Calculated properties

Q: What does r²SCAN give for FeSrO₂ [P4/mmm, #123]?
A: The heat of formation is -1.73 eV/atom.

Task: estimate the GFN1-xTB (tight binding) result for Si₃Ge₂C₃ [Cmm2, #35] ((001) in-plane biaxial strain of +1.5%, no out-of-plane cell relaxation).
Answer: calculated direct band gap 0.385 eV

Task: estimate the HSE06 result for hexagonal InN.
Answer: calculated direct band gap 0.829 eV
As measured, it has a band gap of 0.69 eV.

Task: estimate the MACE-MPA-0 (machine-learned potential) result for GaInO₃ [R3c, #161] (uniaxial strain ε = +3% along [0001]).
Answer: lowest ω_opt(Γ) (< 0 if imaginary) 122.9 cm-1

Q: What does HSE06@PBE give for a 2D slab of WSe₂?
A: The ionization potential is 5.32 eV.

Task: estimate the r²SCAN result for Ti₂CaSrO₆ [Cmmm, #65] (ε_biax = +1% in the (001) plane).
Answer: lattice constant a 7.737 Å, b-axis length 7.825 Å, lattice constant c 3.883 Å, density 4.513 g/cm3, mean nearest-neighbour (NN) spacing 2.075 Å and minimum first-shell coordination distance d_min of O 1.941 Å

Task: estimate the GW (G0W0 from PBE) result for Y2ZnO4 [R3m] (-4.5% biaxial strain in the (11-20) plane).
Answer: calculated band gap 3.65 eV

Q: What does PET-OMat-S (machine-learned potential) give for TaV3N4 [R-3m] (at 1.5 GPa)?
A: The atomic volume is 9.3 Å^3/atom.

Q: What does PBE give for B1 LiBr?
A: The atomic volume is 21.1 Å^3/atom.
In the lab, it shows a volume of 20.81 Å³/atom (diffraction).

Task: estimate the PBEsol result for CuPt [P4/mmm, #123] (remark: without LO-TO splitting).
Answer: highest phonon wavenumber at q = 0 (without LO–TO splitting) 240 cm-1

Q: What does r²SCAN give for VTaO₅ [Pm, #6] (at 10 GPa)?
A: The calculated band gap is 1.21 eV.

Task: estimate the LDA result for WMoSe4 [P-6m2].
Answer: calculated direct band gap 1.389 eV
In experiments on WMoSe4 (alloy, P63/mmc), the smallest direct gap is 1.56 eV (optical absorption at room temperature).

Q: What does PBEsol+U give for NbTaO₅ [Pmn2₁, #31]?
A: The harmonic mean of the directional hole effective masses is 2.163 mₑ.

Q: What does PBE give for TaHfC₂ [P4/mmm, #123]?
A: The near-Fermi-level density of states (DOS, window half-width ≈ 0.2 eV) is 0.271 states/eV per atom and the avg. Fermi velocity vF is 7.981 10⁵ m/s.

Task: estimate the HSE06@PBE result for KNaH2 [P4/mmm] (+3% shear strain between [110] and [001]).
Answer: calculated band gap 3.46 eV

Task: estimate the PBEsol result for In₃BP₂As₂ [Pmm2, #25].
Answer: calculated band gap 0.00 eV

Task: estimate the MACE-MPA-0 (machine-learned potential) result for rock-salt YSb [Fm3̄m, #225].
Answer: heat of formation -1.17 eV/atom
Experimentally, it has a formation enthalpy of -53 kcal/mol (NaCl type).

Q: What does PBEsol give for Zr₂PbBaO₆ [P4/mmm, #123] (uniaxial strain ε = -0.8% along [001]) (remark: doubtful)?
A: The CBM effective mass is 0.45 mₑ.

Q: What does r²SCAN+rVV10 give for WO₂Cl₂ [Pmc2₁, #26] (uniaxial strain ε = -1% along [100]) (remark: doubtful)?
A: The CBM effective mass is 0.67 mₑ.

Task: estimate the PBE+D3(BJ) result for SnSSe [P2₁/m, #11].
Answer: atomic volume 24.1 Å^3/atom

Q: What does r²SCAN give for TaVO₄ [I4₁md, #109]?
A: The magnetization M is 0.33 Bohr magnetons per atom.

Q: What does GLLB-SC give for scheelite ZrGeO₄ (remark: doubtful)?
A: The harmonic mean of the directional hole effective masses is 1.402 mₑ.

Task: estimate the PBEsol result for cubic SrF2 [Fm-3m] (+2.4% biaxial strain in the (110) plane).
Answer: density 4.232 g/cm3, mean nearest-neighbour (NN) spacing 2.497 Å, minimum first-shell coordination distance d_min of F 2.497 Å, maximum first-shell F–neighbour separation r_max 2.545 Å and relative change in the (110) interplanar spacing -2.002 %
Measurements on unstrained SrF2 (Fm-3m) find a density of 4.24 g/cm³ (theoretical full density).

Q: What does optB88-vdW give for AlGaO₃ [Cm, #8] (ε_biax = -2% in the (001) plane)?
A: The calculated band gap is 3.45 eV.
In the lab, AlGaO3 (alloy, R-3c) shows a band gap of 6.45 eV (film, XPS energy-loss onset).